With r²SCAN, we obtain for RbMgAlP2 (space group P21/c) a computed minimum direct energy gap of 2.05 eV.
With r²SCAN, we obtain for CsBa7Ir12O38 (space group R3) an enthalpy of formation of -1.50 eV atom⁻¹.
Calculations on TlBiMoO5 (space group P-1) with r²SCAN yield an enthalpy of formation of -1.68 eV atom⁻¹.
Calculations on Ta4ReC4 (space group I4/m) with r²SCAN yield a B0 of 305 GPa.
With r²SCAN, we obtain for a (001)-oriented Al2CS surface (space group P-4m2) a valence band maximum below the vacuum level of 6.67 eV.
With r²SCAN, we obtain for Mn15TcN16 (space group Im-3m) a V/N of 9.2 Å³/atom.
With r2SCAN+rVV10, we obtain for AgRh2O4 (space group R-3m) a crystal density of 7.51 g/cc, an energy above the lowest-energy combination of other phases of 105 meV/atom, a cohesive energy (E_coh) of 4.50 eV atom⁻¹ and a total DOS at the Fermi energy of 0.51 per eV per atom.
Calculations on HgV2O6 (space group P-1) with HSE06, on the structure from r2SCAN+rVV10 yield an ion-clamped dielectric constant from the HSE06 hybrid functional of 4.52.
Calculations on Li2Ag4Mg3Cd3F18 (space group P4/mbm) with r2SCAN+rVV10 yield a B0 of 92 GPa.
Calculations on SrLaY2NiBi3S (space group R3m) with r2SCAN+rVV10 yield a B0 of 59 GPa.
With r²SCAN, we obtain for a (101)-oriented Ni3GaGe4Si surface (space group Imm2) (spin-restricted) a surface energy of 0.93 J m⁻².
Calculations on Cs3SbSe3 (space group P2_13) with r2SCAN+rVV10 yield a crystal density of 4.28 g/cc, an energy above the lowest-energy combination of other phases of -78 meV/atom and a cohesive energy (E_coh) of 3.04 eV atom⁻¹.
In experiments on CdZnSe2 (alloy, F-43m), the band gap is 2.1 eV (experimental value quoted from Adachi's 2009 compilation). Calculations on CdZnSe2 (space group P-4m2) with HSE06+D3 yield a computed minimum direct energy gap of 1.91 eV, a computed band gap with SOC of 1.77 eV, a crystal density of 5.62 g/cc and an energy above the lowest-energy combination of other phases of 13 meV/atom.
Calculations on Sc5Pt2In4 (space group Pbam) with r²SCAN yield an enthalpy of formation of -0.90 eV atom⁻¹.
With r2SCAN+U, we obtain for the (10-1) surface of Ca4V2O9 (space group P-1) a valence band maximum below the vacuum level of 6.38 eV.
With learned potential, on a structure that it relaxed and DFT didn't, we obtain for a (101)-oriented Nb2VTe4 surface (space group C2/m) (slab: large) a nitrogen adsorption energy predicted by a machine-learning interatomic potential on a structure optimised by the potential rather than by DFT of 0.76 eV.
Calculations on Au3GaAl8 (space group I4/mmm) with r²SCAN yield a crystal density of 6.72 g/cc, an energy above the lowest-energy combination of other phases of -6 meV/atom, a cohesive energy (E_coh) of 3.86 eV atom⁻¹ and a total DOS at the Fermi energy of 0.22 per eV per atom.
Calculations on Au4GeAs7 (space group P1) with r²SCAN yield a magnetization M of 0.00 μ_B/atom.
Calculations on Pa2GeO6 (space group P2_1/m) with r2SCAN+rVV10 yield a magnetization M of 0.00 μ_B/atom.
Calculations on Ta4Re (space group I4/m) with r²SCAN yield an enthalpy of formation of -0.24 eV atom⁻¹.
Calculations on Sc6IrO12 (space group R-3) with r²SCAN yield a shear modulus of 77 GPa and a modulus of elasticity of 201 GPa.
With r²SCAN, we obtain for Co2IrPt2 (space group I4/mmm) a crystal density of 17.31 g/cc, an energy above the lowest-energy combination of other phases of 69 meV/atom, a cohesive energy (E_coh) of 5.63 eV atom⁻¹ and a total DOS at the Fermi energy of 1.01 per eV per atom.
With r²SCAN, we obtain for a (100)-oriented YbNiRhAs2 surface (space group P4/nmm) (spin-restricted) a work function of 4.22 eV.
With r²SCAN, we obtain for CmHf6TaO16 (space group P1) a shear modulus of 74 GPa and a modulus of elasticity of 197 GPa.